DFT results

At the PET-OMat-S (machine-learned potential) level, thortveitite-type magnesium pyroarsenate (uniaxial strain ε = +2% along [100]) shows an E_strained − E_unstrained of 1.478 meV per atom and an applied uniaxial stress (σ > 0 for tension) of 1.946 GPa.
According to r2SCAN meta-GGA, Mg2Cd3Sn3O8 (C2) has a formation enthalpy of -1.5 eV/atom.
At the DFT (PBE) level, a two-dimensional structure of CaH4CdO4 shows an IP of 4.6 eV.
According to DFT (PBE), Ba4BiAs (Cmcm) (+1.5% biaxial strain in the (100) plane) has a cell length a of 7.319 Å, a length of lattice vector b of 18.90 Å, a cell parameter along the c axis of 7.536 Å, a ρ_calc of 5.310 g/cc, a mean nearest-neighbor separation of 3.526 Å and a smallest first-neighbour distance of barium of 3.459 Å.
According to GFN1-xTB (tight binding), Ga5AlAs6 (Pm) has a K_0 of 51 GPa.
At the DFT (PBE) level, Ba4OBr6 (P63mc) (uniaxial strain ε = -0.75% along [0001]) shows a cell length a of 10.53 Å, a cell parameter along the c axis of 8.016 Å, a ρ_calc of 4.505 g/cc, a mean nearest-neighbor separation of 2.991 Å, a smallest first-neighbour distance of oxygen of 2.560 Å and a longest O bond length in the first coordination shell of 2.572 Å. As measured, unstrained Ba4OBr6 (P63mc) has a = 10.301 Å (single crystal, 173 K, single-crystal X-ray diffraction).
According to r2SCAN meta-GGA, rock-salt cadmium sulphide has an average volume per atom of 20 Å3/atom. In experiments on CdS (F-43m), the volume is 24.81 Å³/atom (diffraction).
At the r2SCAN meta-GGA level, Y3InN4 (Cmmm) shows an average volume per atom of 14 Å3/atom.
At the r2SCAN meta-GGA level, CuPd2AuSn2 (P-3m1) (at a pressure of 10 GPa) shows an average volume per atom of 16 Å3/atom.
According to DFT (PBEsol), CuZr (Cm) ((010)-plane biaxial strain: +3%) has a near-Fermi-level density of states (DOS, window half-width ≈ 0.2 eV) of 1.027 states/eV per atom, an E_strained − E_unstrained of 15.26 meV per atom and an avg. in-plane stress (+ = tension) of 4.444 GPa.
At the DFT (PBE) level, NaLiI6O16 (P-4) ((100)-plane biaxial strain: +0.8%) (remark: doubtful) shows a directionally averaged hole effective mass (harmonic mean) of 3.156 m_0.
According to HSE06 hybrid DFT, a sheet of WTiTe4 has a calculated VBM–CBM gap of 0.0 eV.
At the DFT (PBEsol) level, Li2TiF6 (lithium hexafluorotitanate) (P42/mnm) ((001)-plane biaxial strain: -1.5%) shows a calculated VBM–CBM gap of 4.6 eV.
According to optB88-vdW, rhombohedral LAO ((0001)-plane biaxial strain: -0.8%) has a calculated VBM–CBM gap of 3.8 eV. In experiments on unstrained LaAlO3 (perovskite, R-3c), the band gap is 5.6 eV.
According to vdW-DF2, ordered In0.2Al0.8Sb (R3m) (at a pressure of 2 GPa) has a directionally averaged hole effective mass (harmonic mean) of 0.180 m_0.
At the DFT-LDA level, Fe4Co3Pt (Im-3m) shows a near-Fermi-level density of states (DOS, window half-width ≈ 0.2 eV) of 1.269 states/eV per atom, a spin polarization ratio near the Fermi energy of -74.33 % and a maximum local spin moment of 2.645 μ_B.
At the r2SCAN meta-GGA level, TiO2 (titanium dioxide) (Fm-3m) (lattice fixed to that of ZrO2) shows a calculated E_g^dir of 1.795 eV. Experiment gives unstrained TiO2 (anatase, I41/amd) a smallest direct gap of 3.5 eV.
At the DFT (PBE) level, GdCuSn (P63mc) (+2% strain along [1-100], no Poisson relaxation) (remark: doubtful) shows a near-Fermi-level density of states (DOS, window half-width ≈ 0.2 eV) of 0.188 states/eV per atom and a spin polarization ratio near the Fermi energy of 13.05 %.
According to DFT (PBE), CrP (chromium phosphide) (P63/mmc) (starting model isostructural with NiAs) has a near-Fermi-level density of states (DOS, window half-width ≈ 0.2 eV) of 0.603 states/eV per atom and a Fermi velocity averaged over the Fermi surface of 3.553 10⁵ m/s.
At the GFN1-xTB (tight binding) level, 2H-tungsten diselenide ((0001) plane strained biaxially by +2%, remaining dimensions unchanged) shows a lowest ω_opt(Γ) (< 0 if imaginary) of 21.08 cm^-1.
According to LDA+U, Pb3SnTi2O9 (Cm) (uniaxial strain ε = -0.5% along [010]) (remark: doubtful: the cell may not be fully relaxed) has a directionally averaged hole effective mass (harmonic mean) of 0.571 m_0.
According to PET-OMat-S (machine-learned potential), ZrGeO4 (Cmmm) (on the lattice of TiGeO4) has a lowest ω_opt(Γ) (< 0 if imaginary) of -98.13 cm^-1.
At the DFT (PBEsol) level, Cu2HfGeO6 (R3) (at 4 GPa) shows a cell length a of 5.039 Å, a cell parameter along the c axis of 13.83 Å, a ρ_calc of 7.768 g/cc and a mean nearest-neighbor separation of 1.936 Å.
At the DFT (PBE) level, Mg2TiGeO6 (R3) ((0001)-plane biaxial strain: -1.6%) shows an effective mass of electrons of 1.45 m_0.